## Bi5 Ce3 Mn1 [P63/mcm, no. 193]
r²SCAN results
average volume per atom: 29.3 Å3/atom
measured: volume = 28.70 Å³/atom (193 K, diffraction)

## Cu6 S11 W4 [P3m1, no. 156]
HSEsol results
average volume per atom: 23.2 Å3/atom

## As1 Fe1 Nb1 [Pnma, no. 62]
r²SCAN results
average volume per atom: 14.7 Å3/atom

## Sr2NiH4 [Pnma]
r²SCAN results
average volume per atom: 13.3 Å3/atom

## Pd4 Sn2 Tm1 Zr1 [R-3m, no. 166]
PBE results
average volume per atom: 18.8 Å3/atom

## CaZn2P2 [P-3m1]
r2SCANh results
average volume per atom: 19.0 Å3/atom
measured: volume = 19.31 Å³/atom (diffraction)

## CrO [C2/m]
r2SCAN+U results
average volume per atom: 11.7 Å3/atom

## KAuTe4 [P2/c]
r2SCAN+rVV10 results
average volume per atom: 35.3 Å3/atom

## Nd1 Pb4 Te5 [R-3m, no. 166]
r2SCAN+rVV10 results
average volume per atom: 34.5 Å3/atom

## Sb1 Se6 Y3 [Pm, no. 6]
r2SCAN+D4 results
average volume per atom: 29.4 Å3/atom

## Co8 Pt1 [P-31m, no. 162]
r²SCAN results
average volume per atom: 11.4 Å3/atom

## F13 K3 Sc2 V2 [I4/mmm, no. 139]
r2SCAN+U results
average volume per atom: 13.5 Å3/atom